Task: estimate the HSE06 result for a Cl_O center in K₃MoO₃F₃ [#146] (substitution level 1/12) (remark: doubtful: two programs disagree under PBEsol).
Answer: highest spin magnetic moment among all atomic sites 0.494 μ_B

Q: What does BLYP give for a Rh_Mg center in ilmenite-type magnesium metasilicate (substitution level 1/14) (remark: doubtful: differences from other cells or methods may come from unequal k-meshes, smearings or other settings)?
A: The highest spin magnetic moment among all atomic sites is 0.732 μ_B.

Task: estimate the HSE06 result for the (11-20) surface of AcCuTeO6 [P312] (7.8 Å film).
Answer: highest spin magnetic moment among all atomic sites 0.746 μ_B

Task: estimate the LDA+U result for double perovskite Ca₂NiWO₆.
Answer: highest spin magnetic moment among all atomic sites 1.732 μ_B
Experimentally, it has an ordered moment of 1.94 μB (for Ni, at 10 K, by neutron diffraction, on a powder).